First-principles data

Boltzmann equation in PET-MAD, on a structure that the potential relaxed and DFT didn't run on cubic ruthenium ditelluride, temperature: 300 finished: proportion of lattice thermal conductivity due to interband phonon tunnelling at 300 K (Boltzmann transport, machine-learned interatomic potential) = 2 %, four-phonon scattering rate normalized to the total rate for heat-carrying phonons at 300 K (BTE with MLP force constants) = 7 %, phonon MFP at 50% of cumulative κ_L at 300 K from the Boltzmann transport equation with an MLIP = 52.3 nm
r²SCAN run on Pd2SbPo (space group P-6m2) finished: magnetization M = 0.00 Bohr magnetons per atom
r2SCAN+rVV10, from the Fermi surface run on tetragonal STa2 (space group P4/nmm, #129) finished: average plasma frequency = 3.46 eV
a fit to the RPA's screening (on r2SCAN's bands) run on rhombohedral Ga2GeO6Zn (space group R3, #146) finished: reciprocal screening length = 1.51 Å⁻¹
the Bethe-Salpeter equation (on r2SCAN's bands, from G0W0's gap) run on orthorhombic beryllium dihydroxide (space group P212121, #19), gap: G0W0 finished: computed energy of the lowest optically active exciton (with E_g from G0W0) = 8.44 eV
r²SCAN run on 9R-barium metagermanate finished: static dielectric constant κ = 18.7
r2SCAN, averaged at 300 K run on orthorhombic lithium orthogermanate (space group Cmcm, #63) finished: avg. m_h* = 3.37 m_0
r²SCAN run on tetragonal LaN4Os2Sr (space group P4/mmm, #123) finished: atomic volume = 14.4 Å^3/atom
r2SCAN+rVV10 run on triclinic F14H20O7Si17 (space group P1, #1) finished: magnetization M = 0.00 Bohr magnetons per atom
PBEsol run on rhombohedral GaLa3N (space group R-3c, #167) finished: ΔE_f = -0.86 eV atom⁻¹
r2SCAN+rVV10 with independent particles and r2SCAN+rVV10's gap, at long wavelengths run on CaSnTe2 (space group P4/mmm), gap: own, wavelength: 589, thickness: 500 finished: static refractive index in the independent-particle approximation = 4.74, IPA birefringence Δn(0) in the static limit = 0.373
r2SCAN, static, by perturbation theory run on orthorhombic antimony sesquioxide (space group Cmc21, #36) finished: static powder d_eff = 3.02 pm/V, maximum co-polarised NLO coefficient d in the static limit = 5.32 pm/V
r2SCAN, of the electrons alone, at long wavelengths run on orthorhombic bismuth selenide bromide (space group Pnma, #62) finished: birefringence δ = 0.456, optical index n = 3.034
phonons alone in PBEsol, at 300 K run on trigonal Hg2NOTi4 (space group P-3m1, #164) finished: electron mean free path λ (300 K) = 9.1 nm
r2SCAN+rVV10 run on BaCu5AgP2 (space group P4/mmm) finished: magnetization M = 0.00 Bohr magnetons per atom
r²SCAN run on CsCl-type IrSc finished: plasma energy ħω_p (r2SCAN) = 3.55 eV, r2SCAN resistivity of a square wire of width 8 nm at 300 K = 26.9 μΩ cm, ρ_ph(77 K) from Ziman's resistivity formula = 0.49 μΩ cm, r2SCAN relative temperature coefficient of the electron-phonon resistivity, d(ln ρ)/dT, at 300 K = 0.37 % per K, Drude relaxation time at 300 K (r2SCAN) = 126.5 fs, r2SCAN electrical resistivity anisotropy ratio (max/min) = 1
r²SCAN run on TiIrGe (space group Pnma) finished: ΔE_f = -0.78 eV atom⁻¹
r²SCAN run on monoclinic F5LiTe (space group C2, #5) finished: ΔE_f = -2.51 eV atom⁻¹
r²SCAN run on monoclinic calcium phosphorofluoridate (space group P21/m, #11) finished: computed min. direct gap = 6.53 eV
a calculation of effective masses (r2SCAN on HSE06+D3's structure, without spin-orbit coupling) run on monoclinic H2SSi3 (space group C2/m, #12) finished: avg. m_h* = 0.35 m_0, electron density-of-states effective mass = 1.79 m_0, minimum directional electron effective mass = 0.35 m_0, largest principal value of the conduction-band effective mass tensor = 5.56 m_0, splitting between the lowest and next conduction bands at the conduction band minimum = 1.45 eV, DOS effective mass m_d* for holes = 0.59 m_0
r²SCAN run on orthorhombic BeGeO4Zn (space group Pnma, #62) finished: crystallographic density D_x = 5.37 g/cm3, formation energy ΔE_cp relative to the most competing phases = 49 meV per atom, cohesive energy E_c = 5.01 eV atom⁻¹
HSE06 run on TlNbO4 (space group P2/c) finished: atomic volume = 12.7 Å^3/atom
r²SCAN run on tetragonal yttrium(III) hydride (space group I4/mmm, #139) finished: atomic volume = 8.6 Å^3/atom [measured: YH3 (P-3c1): volume 9.57 Å³/atom (diffraction)]
r2SCAN+rVV10 run on hexagonal lithium zinc phosphide (space group P63mc, #186) finished: max. k_t² = 2.6 %, maximum longitudinal piezoelectric strain coefficient = 6.3 pC/N, highest longitudinal piezoelectric stress constant = 0.79 C/m2, g_33,max = 36.7 mV m/N, hydrostatic piezoelectric strain constant = 7.1 pC/N, maximum shear-mode piezoelectric charge coefficient = 12.4 pC/N
HSE06 run on Ba2OI2 (space group Ibam) finished: computed min. direct gap = 4.27 eV
rev-vdW-DF2 run on SbTeI (space group Pnma) finished: atomic volume = 35.4 Å^3/atom [measured: SbTeI (C2/m): volume 34.63 Å³/atom (diffraction)]
r²SCAN run on orthorhombic B4NbTa (space group Immm, #71) finished: ΔE_f = -0.72 eV atom⁻¹
r²SCAN run on tetragonal Mg3SrTl (space group I4mm, #107) finished: ΔE_f = -0.15 eV atom⁻¹
r²SCAN run on orthorhombic MoNO4P (space group Cmc21, #36) finished: ΔE_f = -1.83 eV atom⁻¹
r2SCAN, of the electrons alone, at long wavelengths run on Bi2O2S (space group Cmce) finished: birefringence δ = 0.279, optical index n = 3.095
r²SCAN run on cubic MgPdSi (space group F-43m, #216) finished: crystallographic density D_x = 5.05 g/cm3, formation energy ΔE_cp relative to the most competing phases = 160 meV per atom, cohesive energy E_c = 3.90 eV atom⁻¹, DOS(E_F) = 0.43 per eV per atom
r2SCAN+rVV10 run on Ba2SrCd2As4 (space group C2/m) finished: ΔE_f = -1.05 eV atom⁻¹